{"compound": "BN", "space_group": "Fmm2", "method": "LDA", "calculated lowest direct bandgap [eV]": 4.359, "experiment": "BN (hexagonal (layered), P63/mmc): smallest direct gap 6.42 eV (film, 300 K, photocurrent excitation spectroscopy)"}
{"compound": "rhombohedral MoB2", "system": "(11-20) facet, 6.0 Å film", "method": "r2SCAN", "remark": "doubtful: it includes the strain energy of another functional's geometry", "surface energy per unit area [J/m^2]": 3.1}
{"compound": "half-Heusler NiMnSb", "space_group": "F-43m", "method": "PET-OMat-S (machine-learned potential)", "average volume per atom [Å³ per atom]": 17, "experiment": "volume 17.29 Å³/atom (diffraction)"}
{"compound": "zinc-blende InSb", "system": "(110) facet, 13.8 Å film", "method": "r2SCAN", "calculated lowest direct bandgap [eV]": 0.785, "experiment": "bulk InSb (sphalerite, F-43m): band gap 0.18 eV (at Γ)"}
{"compound": "RbAu4In2", "space_group": "I4/mcm", "system": "strontium atom occupying a rubidium lattice site (SrRb), 1 in 4", "method": "r2SCAN", "electronic DOS in a window of about ±0.4 eV centered on the Fermi energy [states/eV per atom]": 0.331}
{"compound": "Fe3NiP2", "space_group": "Pmn21", "method": "PET-OMat-S (machine-learned potential)", "G_VRH [GPa]": 83.51, "isotropic Young's modulus in the Voigt–Reuss–Hill (VRH) scheme [GPa]": 221.4, "νH": 0.325, "longitudinal sound velocity vl (polycrystalline) [km/s]": 6.681, "transverse sound velocity vt of the polycrystalline aggregate [km/s]": 3.400, "elastic Debye temperature θD [K]": 509.4}
{"compound": "MoW3Se6Te2", "system": "ultrathin sheet", "method": "GLLB-SC", "hole effective mass mh* harmonically averaged over directions [m₀]": 0.480}
{"compound": "HfZrCN", "space_group": "P3m1", "system": "molybdenum atom occupying a hafnium lattice site (MoHf), 1 in 9", "method": "PBEsol", "electronic DOS in a window of about ±0.4 eV centered on the Fermi energy [states/eV per atom]": 0.314}
{"compound": "SbTaSe4", "space_group": "Cm", "system": "ultrathin sheet, 3 layers", "method": "LDA", "electronic DOS in a window of about ±0.2 eV centered on the Fermi energy [states/eV per atom]": 0.316}
{"compound": "Li2SnF6", "space_group": "P-31m", "system": "(10-10) facet, 8.7 Å film", "method": "r2SCAN", "ionisation energy [eV]": 9.3}
{"compound": "Ge3Si3N8", "space_group": "Imm2", "method": "LDA", "calculated largest gap near EF [eV]": 2.142, "calculated gap between the highest occupied and lowest unoccupied levels [eV]": 2.142}
{"compound": "CdZnSnGeO6", "space_group": "R3", "method": "PBE+D3(BJ)", "remark": "doubtful: it includes the strain energy of another functional's geometry", "energy relative to the composition-weighted average of CdZnSn2O6 and CdZnGe2O6 in their R3 forms [meV per atom]": 14.47}
{"compound": "dhcp Co", "space_group": "P63/mmc", "system": "(10-10) surface, 6.5 Å film", "method": "r2SCAN", "net magnetization [μB per atom]": 1.8}
{"compound": "BaSrTi2O6", "space_group": "I4mm", "method": "r2SCAN", "calculated bandgap energy [eV]": 2.3, "experiment": "Ba0.5Sr0.5TiO3 (alloy, Pm-3m): optical gap 3.2 eV (film, spin-coated at 8000 rpm on Si, annealed at 850 C, Tauc plot from reflectance)"}
{"compound": "PdTeSe", "space_group": "P3m1", "system": "phosphorus atom occupying a selenium lattice site (PSe), 16.7% P", "method": "LDA", "electronic DOS in a window of about ±0.4 eV centered on the Fermi energy [states/eV per atom]": 0.432}
{"compound": "In2GaAlN4", "space_group": "R3m", "system": "(11-20) facet, 5.0 Å film", "method": "SCAN", "remark": "doubtful: it includes the strain energy of another functional's geometry", "surface energy per unit area [J/m^2]": 1.7}